First-principles data

formula; space group; system; theory; remark; magnetic moment per atom [μB/atom]; observed
MnFe4Co2; Fmm2; +1.6% biaxial strain in the (001) plane; DFT (LDA); -; 2.0; -
Cr2 Se2 Te1; No. 160; using the V2Se2Te cell parameters; vdW-DF2; -; 1.2; -
L10 NiFe; -; under 6 GPa pressure; WC; -; 1.5; Fe0.5Ni0.5 (alloy, Fm-3m) at ambient pressure: saturation moment per atom = 1.56 μB (single crystal, 300 K, disordered, volume magnetization)
Gd1 Lu1 O3; No. 156; -; DFT-PBEsol; -; 1.4; -
Br1 I1 Ni1; No. 160; +3% biaxial (0001) strain at constant perpendicular cell length; PBE+D3(BJ); -; 0.0; -
Cr9 K2 O19; No. 12; -; DFT-r2SCAN; -; 0.6; -
MnFe3Pd2Pt2; P4mm; -3.6% uniaxial strain along [001]; DFT-PBE; -; 1.8; -
Ca2 Nb1 O6 Ru1; No. 87; -; DFT-PBE; -; 0.1; -
NiPt; P-6m2; -; DFT-PBEsol; -; 0.5; Ni0.5Pt0.5 (alloy, Fm-3m): saturation moment per atom = 0.22 μB (average moment per atom)
Co; No. 225; opposite spins on successive (001) layers; DFT-PBE; -; 0.0; Co (close-packed cubic, Fm-3m): saturation moment per atom = 1.7 μB
B1 Fe1 N1 P1; No. 187; -; DFT (LDA); not the ground state; 0.3; -
Bi1 Ca1 Fe1 O6 Sr1; No. 216; using the BaCaFeBiO6 cell parameters; DFT-PBE; -; 0.3; -
FeNiCl4; C2/m; -; vdW-DF-cx; -; 1.0; -
Gd1 Na1 O2; No. 141; +3% biaxial (001) strain at constant perpendicular cell length; DFT-r2SCAN; -; 1.8; -
Al2 Co9 Ir1; No. 164; under 2.5 GPa pressure; DFT-PBEsol; -; 1.1; -
S4 Sn1 V1; No. 164; +1% uniaxial strain parallel to [1-100]; PBE+D3(BJ); -; 0.2; -